With r²SCAN, we obtain for CoIr4 (space group I4/m) (remark: the magnetic order is undecided) a largest atomic magnetic moment of 1.97 μB, a J_s of 0.00 T, a modulus of the electron spin polarization P(E_F) of 0.00 % and an energy gain of the FM state over the most stable alternative spin configuration of -3 meV per magnetic atom.

With r²SCAN+rVV10, we obtain for GaBeAsTe (space group P3m1) a theoretical E_g of 1.17 eV.

With Boltzmann equation in r²SCAN+rVV10, we obtain for Be11Cd3Te14 (space group P-4m2) (temperature: 300) a directionally averaged lattice thermal conductivity κ_L at 300 K from the r2SCAN phonon BTE of 10.01 W/mK, a κ_lat along the lowest-conductivity axis (T = 300 K, r2SCAN+rVV10) of 3.78 W/mK, a κ_lat anisotropy (most conductive over least conductive direction) at T = 300 K in r2SCAN with a dispersion correction of 3.5, a mean fractional phonon linewidth ⟨Γ/ω⟩ at T = 300 K from vdW-corrected r²SCAN of 0.7 % and a fraction of the phonon thermal conductivity carried by interband tunneling at 300 K (r2SCAN BTE) of 1.83 %.

Calculations on PtAuTe4 (space group P2/m) with r²SCAN+rVV10, for the best-conducting or the mean polarisation yield a lowest plasmon energy for the most conductive or the average polarisation of 18.12 eV.

Calculations on BiLuO3 (space group R3c) with r²SCAN yield a magnetic moment per atom of 0.00 μ_B/atom.

With r²SCAN, we obtain for Ta2Sc2SrBa3O12 (space group P21/m) a mean atomic volume of 13.8 Å³/atom.

With r²SCAN with the coupling to phonons, we obtain for Ti4CN2 (space group Cmmm) a r2SCAN Sommerfeld coefficient of 6.61 mJ/(mol K²).

With r²SCANh, we obtain for Ge7Si (space group P-43m) a static relative permittivity of 14.4.

Calculations on Al6Ba3Si2O16 (space group P1) with r²SCAN yield a magnetic moment per atom of 0.00 μ_B/atom.

With r²SCAN, we obtain for AgBa5P3 (space group P63/mcm) a magnetic moment per atom of 0.00 μ_B/atom.

Calculations on AuAgCl2 (space group R-3m) with HSEsol, of the electrons alone, at long wavelengths yield a birefringence δ of 0.285 and a refractive index n of 1.951.

With HSE06+D3, we obtain for Bi2OF4 (space group R-3m) a magnetic moment per atom of 0.00 μ_B/atom.

Calculations on Al2BeSe4 (space group Pmn21) with r²SCAN+rVV10 yield a theoretical E_g of 3.07 eV.

Calculations on Al3Zn5Li3 (space group P3m1) with r²SCAN yield a ΔE_f of -0.04 eV atom⁻¹.

With r²SCAN, we obtain for SnPt2Sc2Te(112) surface (space group I-42d) (remark: may be polar) an E_surf of 1.31 J/m².

With r²SCAN, we obtain for DyMgNi4 (space group F-43m) a spectral bandwidth of optical hyperbolicity of 0.00 eV, a C* (CIE L*C*h) of 10, a CIE 1976 lightness (L*) of 81, a colour coordinate a* of 2, a CIELAB yellow-blue coordinate b* of 10 and a lowest principal plasma energy of 3.71 eV.

Calculations on InAgSiSe4 (space group I-4) with TASK yield a theoretical energy difference ΔE_g between the smallest direct and fundamental band gaps in TASK of 0.23 eV.

With r²SCAN, we obtain for Pr2ZnSb4 (space group P-4m2) a spectral bandwidth of optical hyperbolicity of 0.55 eV, a C* (CIE L*C*h) of 1, a CIE 1976 lightness (L*) of 73, a colour coordinate a* of 1, a CIELAB yellow-blue coordinate b* of 0.0 and a lowest principal plasma energy of 1.67 eV.

Calculations on VNbNiO6 (space group C2/m) with derived from displacements and Berry phases for the dielectric response (r²SCAN) yield a lowest IR-active phonon frequency of 119 1/cm.

Calculations on Zn7MgTe8 (space group F-43m) with r²SCAN+rVV10 yield a mean atomic volume of 28.8 Å³/atom.

With r²SCAN, we obtain for AlGe2 (space group Pmma) a ΔE_f of 0.10 eV atom⁻¹.

Calculations on Ta2Zn4O9 (space group P-3c1) with HSE06 yield a ΔE_f of -2.17 eV atom⁻¹.

Calculations on In6SnO7(OH)7 (space group P1) (compare: mixture) with RPBE against the same mixture relaxed again yield a RPBE formation energy with respect to the mixture of competing phases of 19 meV/atom.

Calculations on LaCa4O5 (space group I4/m) with r²SCAN yield a shear modulus of 74 GPa and a Young's modulus E of 183 GPa.

With HSE06, we obtain for Ru2Ba3O10 (space group Cm) a theoretical E_g of 1.99 eV.

With r²SCAN+rVV10, we obtain for molybdenum(VI) oxide-II (space group P21/m) a theoretical E_g of 2.33 eV. In experiments on MoO3 (Pnma), the band gap is 2.8 eV (powder, diffuse reflectance).

Calculations on Ba5C24F8 (space group P3) with r²SCAN, from the optical spectrum yield a plasma frequency of the Drude term of 2.58 eV.

With Boltzmann equation in r²SCAN+U, with Mo's mass set to 45, we obtain for WMoO4 (space group Cmmm) (temperature: 300, mass of: Mo, mass: 45.0) (remark: without scattering by spins) a κ_lat,b(300 K) from r²SCAN+U BTE calculations with the mass of one atomic species changed of 28.35 W/mK and a r²SCAN+U Boltzmann transport lattice thermal conductivity κ_lat along c at 300 K with one element assigned a different mass of 64.84 W/mK.

Calculations on NbSc4Na3O6N2 (space group R-3m) with r²SCAN+rVV10 yield a D_calc of 4.27 g/cm^3, a decomposition energy (negative if stable) of 40 meV/atom, a cohesion energy of 6.18 eV atom⁻¹ and a DOS(E_F) of 0.08 per eV per atom.

With r²SCAN+rVV10, we obtain for the (001) surface of GaNbO4 (space group C2/m) an E_surf of 0.91 J/m².

With r²SCAN+U+rVV10, we obtain for delafossite copper scandium oxide (space group R-3m) an incompressibility of 151 GPa.

Calculations on LaCa3Si8 (space group P-3m1) with r²SCAN yield a shear modulus of 35 GPa and a Young's modulus E of 90 GPa.